Calculated properties

omega-phase zirconium, (0001) surface, film thickness 8.4 Å; r2SCAN; electron work function 3.37 eV; vs measured: Zr (P63/mmc): work function = 4.05 eV (thermionic)
HfNbSe4 (P2/m), sheet, 2 layers; PBE; electron work function 5.04 eV
Ni (nickel), slab model of the (0001) surface, thickness ~8 Å, Fe replacing the outermost Ni atoms; LDA; electron work function 5.66 eV
trigonal tellurium, (10-11) surface, film thickness 19.2 Å; HSE06+D3(BJ); electron work function 4.97 eV; vs measured: Te (P3121): work function = 4.73 eV (approximate, photoelectric threshold)
ordered Hf0.4Ti0.6N (Immm, No. 71), (001) surface, film thickness 7.6 Å; PBEsol; electron work function 3.67 eV
WGeSi (P4/mmm), (110) surface, 4.6 Å film; PBEsol; electron work function 4.69 eV
Li2AgSn (F-43m), (110) surface, 9.3 Å film; PBEsol; electron work function 4.20 eV
thorium palladium silicide (ThPd2Si2) (I4/mmm, No. 139), (100) surface, film thickness 8.4 Å; PBEsol; electron work function 4.20 eV
AuLiGa (F-43m), (110) surface, 6.4 Å film; PBE+D3(BJ); electron work function 3.60 eV
intermetallic Li2RhGa (F-43m, No. 216), (110) surface, film thickness 4.2 Å; PBEsol; electron work function 3.41 eV
intermetallic BaSn5 (P6/mmm, No. 191), (11-20) surface, film thickness 5.3 Å; r2SCAN; electron work function 3.46 eV
intermetallic MnNi2, slab model of the (110) surface, thickness ~8 Å, Li replacing the outermost Ni atoms; PBE; electron work function 3.47 eV
RhO2 (P42/mnm), (100) surface, 8.9 Å film; PBEsol; electron work function 6.35 eV
TiSi (titanium monosilicide), slab model of the (100) surface, thickness ~10 Å, Cu replacing the outermost Si atoms; PBEsol; electron work function 3.14 eV
FeTi2S2Se2 (C2/m, No. 12), (001) surface, film thickness 5.2 Å; PBE (remark: doubtful); electron work function 4.88 eV
gray As (R-3m), (11-20) surface, 17.1 Å film; PBEsol; electron work function 4.78 eV; vs measured: As (R-3m): work function = 3.75 eV (flagged relatively uncertain, photoemission)
cubic palladium diselenide, (001) surface, film thickness 12.5 Å; PBE; electron work function 4.93 eV; vs measured: PdSe2 (puckered pentagonal layered, Pbca): work function = 4.88 eV (film, 20 layers, Kelvin probe force microscopy)
platinum nickel germanide (PtNiGe2) (Pmc21, No. 26), (010) surface, film thickness 18.2 Å; PBE; electron work function 4.71 eV
Mn2NiAg (P4/mmm), (110) surface, 8.1 Å film; PBE; electron work function 4.26 eV
ReWS4 (Pm), sheet, 1 layer; LDA; electron work function 4.63 eV
TiAs (titanium arsenide) (P63/mmc, No. 194), (11-20) surface, film thickness 7.2 Å; PBEsol; electron work function 4.41 eV
GeSb2Te4 (GST124), neutral Sb vacancy defect (site 1 of 2) in a sheet, calculated in a cell of 28 atoms; r2SCAN (remark: doubtful); electron work function 5.09 eV
1T-tantalum(IV) sulfide, two-dimensional structure, number of layers: 1; r2SCAN+D3(BJ); electron work function 5.11 eV; vs measured: TaS2 (P-3m1): work function = 5.2 eV
calcium beryllium germanide (CaBe2Ge2) (P4/nmm, No. 129), (100) surface, film thickness 12.1 Å; PBEsol+D3(BJ); electron work function 3.90 eV